First-principles data

DFT-HSE06 gives a neutral O vacancy (next to 1 Fe and 1 Ta) in lead ferrotantalate (Amm2) (30 atoms per supercell, pure elements as reference) (remark: not the ground state; doubtful: it includes the strain energy of another functional's geometry) a formation enthalpy of 4.48 eV.
DFT-r2SCAN predicts that β-iron disilicide has a cell length a of 9.820 Å, a b of 7.703 Å and a c-axis lattice parameter of 7.754 Å. Measurements on it find a = 9.879, b = 7.801, c = 7.837 Å (polycrystal, 295 K, powder X-ray diffraction, on the paper's own axes).
DFT-r2SCAN gives an Ag-on-Mg substitution in MgCu$_{2}$SiS$_{4}$ (Pmn2$_{1}$) (substitution level 1/4) a cell length a of 7.538 Å, a b of 6.408 Å, a c-axis lattice parameter of 6.191 Å, a mean dopant-site bond length (CN = 4) of 2.524 Å and a lattice volume change on a per-atom basis of 0.313 %.
revTPSS gives CrSb$_{3}$SeS$_{7}$ (R3m) a net magnetization of 0.15 μB per atom.